DFT results

DFT (PBEsol) run on BaAlBO4 [R3, #146] finished: density = 4.27 g/cm³
r2SCAN+U run on K3NaVBr6 [R-3m, #166] finished: volume = 34 Å³/atom
r2SCAN+rVV10 run on LiTlO [R-3m, #166] finished: magnetic moment = 0.0 μB/atom
DFT (r2SCAN) run on YB12 [Fm-3m, #225] finished: volume = 8 Å³/atom [experiment: volume = 8.11 Å³/atom (diffraction)]
DFT (r2SCAN) run on SrPtGe2As [I4mm, #107] finished: density = 8.01 g/cm³, energy above competing phases = 45 meV/atom, cohesive energy = 4.32 eV/atom, states at Fermi level = 0.20 per eV per atom
DFT (r2SCAN) run on M-YTaO4 [C2/c, #15] finished: density = 7.54 g/cm³, energy above competing phases = -62 meV/atom, cohesive energy = 7.47 eV/atom [experiment: YTaO4 (phase not stated): density = 7.5 g/cm³ (Nb-activated phosphor)]
r2SCAN+rVV10 run on K2Cu2GeS4 [C222, #21] finished: density = 3.42 g/cm³, cohesive energy = 3.69 eV/atom
DFT (r2SCAN) run on Ba8Fe3N8 [C2/m, #12] finished: volume = 22 Å³/atom